Calculated properties

With GGA-PBEsol, we obtain for AlCd2AuSe4 (I-42m) a theoretical Eg (direct) of 0.152 eV.
Calculations on CrCu5 (Cmmm) with PET-OMat-S (machine-learned potential) yield a ΔHf of 0.2 eV/atom.
As measured, unstrained BaSiO3 (P212121) has a static permittivity of 11.1 (polycrystal, 92.4% dense, Hakki-Coleman resonator). Calculations on 9R-barium metasilicate (under uniaxial strain of -1.5% in the [1-100] direction) with r²SCAN+D4 yield an ε(0) of 19.
With vdW-DF2, we obtain for CdHOBr (P63mc) (+3% (0001) biaxial strain) a volume of 19 Å³ per atom.
With GGA-PBEsol, we obtain for lithium tetrabromozincate (Li2ZnBr4) (P-42m) an ε(0) of 5.
With r²SCAN+rVV10, we obtain for rock-salt PbSe (Fm-3m) (+4.5% shear strain between [110] and [001]) a lowest zone-centre optic mode frequency (negative when imaginary) of 28.47 1/cm.
Calculations on AuNi2Si (P4/mmm) (at the lattice parameters of Ni2AuGa) with OFR2 (remark: doubtful) yield a magnetic moment per atom of 0.0 μB per atom.
Calculations on Ba2HfS2Se2 (I4/mmm) with WC yield a theoretical Eg (direct) of 0.673 eV.